Computed values

Formula, Symmetry, Case, Theory, Remark, Result, measured
GaAlB2Sb4, Pmm2, -, rev-vdW-DF2, doubtful, density of states within about 0.2 eV of the Fermi energy 0.387 states/eV per atom, -
TiSnS₂Se₂, -, 2D form, DFT (PBEsol), -, density of states within about 0.2 eV of the Fermi energy 0.209 states/eV per atom, -
α-MoSi₂, -, uniaxial [110] strain of +0.8%, DFT (PBE), -, "density of states within about 0.2 eV of the Fermi energy 0.085 states/eV per atom; elastic strain energy 1.078 meV atom⁻¹; σ (uniaxial, tension positive) 3.285 GPa", -
WSbI, P-6m2, -, DFT-LDA, -, density of states within about 0.2 eV of the Fermi energy 0.897 states/eV per atom, -
cubic SnCoAg₂, No. 225, -, r2SCAN meta-GGA, doubtful, density of states within about 0.2 eV of the Fermi energy 1.284 states/eV per atom; mean Fermi speed 2.253 10⁵ m/s; degree of spin polarisation around E_F -80.61 %, -
L10 ZnPt, -, P = 9 GPa, MS2, -, density of states within about 0.2 eV of the Fermi energy 0.212 states/eV per atom; mean Fermi speed 11.80 10⁵ m/s, -
trigonal ordered ZrGe₀.₇₅Sn₀.₂₅, No. 156, -, DFT (PBE), -, density of states within about 0.2 eV of the Fermi energy 0.616 states/eV per atom, -
orthorhombic ordered Zr₀.₅Hf₀.₅Si₀.₅Ge₀.₅, No. 47, -, PW91, -, density of states within about 0.2 eV of the Fermi energy 0.415 states/eV per atom; mean Fermi speed 4.217 10⁵ m/s, -
L12 Au3Ni, Pm-3m, -, DFT-LDA, doubtful, density of states within about 0.2 eV of the Fermi energy 0.544 states/eV per atom, -
tetragonal Cd₃S₂Se, No. 139, -, DFT (PBEsol), doubtful, density of states within about 0.2 eV of the Fermi energy 0.095 states/eV per atom, -
Ti2Ag, I4/mmm, on the lattice of Zr2Ag, r2SCAN meta-GGA, doubtful, density of states within about 0.2 eV of the Fermi energy 0.607 states/eV per atom, -
rhombohedral CuCo, No. 166, uniaxial [112̄0] strain of +0.75%, DFT-LDA, -, density of states within about 0.2 eV of the Fermi energy 1.068 states/eV per atom; mean Fermi speed 3.240 10⁵ m/s; degree of spin polarisation around E_F -65.74 %; largest local spin magnetic moment μ_spin 1.551 μB, -
VAsCl, -, sheet, DFT (PBEsol), doubtful, density of states within about 0.2 eV of the Fermi energy 0.522 states/eV per atom; degree of spin polarisation around E_F -43.13 %, -
WTaS₂Se₂, -, "2D form, in-plane uniaxial ε = +0.8%, ⊥ shortest lattice translation", PBE+SOC, -, density of states within about 0.2 eV of the Fermi energy 0.456 states/eV per atom, -
orthorhombic VZrN, No. 31, -, r2SCAN meta-GGA, -, density of states within about 0.2 eV of the Fermi energy 0.569 states/eV per atom, -
TaMoSe4, -, sheet, DFT (PBE), -, density of states within about 0.2 eV of the Fermi energy 0.575 states/eV per atom, -
alpha-SnO, -, -2.25% equibiaxial strain in (001), PBE+D3(BJ), -, density of states within about 0.2 eV of the Fermi energy 0.064 states/eV per atom; elastic strain energy 9.751 meV atom⁻¹; avg. in-plane stress (+ = tension) -4.058 GPa, -
monoclinic ordered Sn₀.₅Si₁.₅GeC, No. 6, -, optB88-vdW, -, density of states within about 0.2 eV of the Fermi energy 0.275 states/eV per atom, -
orthorhombic W₃Ge₂Si₄, No. 42, uniaxial [010] strain of +2.4%, DFT (PBEsol), doubtful, density of states within about 0.2 eV of the Fermi energy 0.120 states/eV per atom, -
cubic InCu₂Ag, No. 216, P = 6 GPa, DFT (PBEsol), -, density of states within about 0.2 eV of the Fermi energy 0.258 states/eV per atom; mean Fermi speed 13.04 10⁵ m/s, -
cubic PdFe, No. 221, -, DFT-LDA, not the ground state, density of states within about 0.2 eV of the Fermi energy 1.492 states/eV per atom; mean Fermi speed 2.686 10⁵ m/s; degree of spin polarisation around E_F -87.22 %; largest local spin magnetic moment μ_spin 2.935 μB, "PdFe (P4/mmm): ordered moment = 3.01 μB (powder, for Fe, neutron diffraction at room temperature)"
Pt3Zn3Ga2, Pmm2, -, WC, -, density of states within about 0.2 eV of the Fermi energy 0.426 states/eV per atom, -
GePbCSn, P3m1, -, DFT (PBE), -, density of states within about 0.2 eV of the Fermi energy 0.550 states/eV per atom; mean Fermi speed 6.114 10⁵ m/s, -
rhombohedral Fe₂CO, No. 166, -, r2SCAN meta-GGA, -, density of states within about 0.2 eV of the Fermi energy 0.846 states/eV per atom; mean Fermi speed 1.832 10⁵ m/s; degree of spin polarisation around E_F -81.02 %; largest local spin magnetic moment μ_spin 2.121 μB, -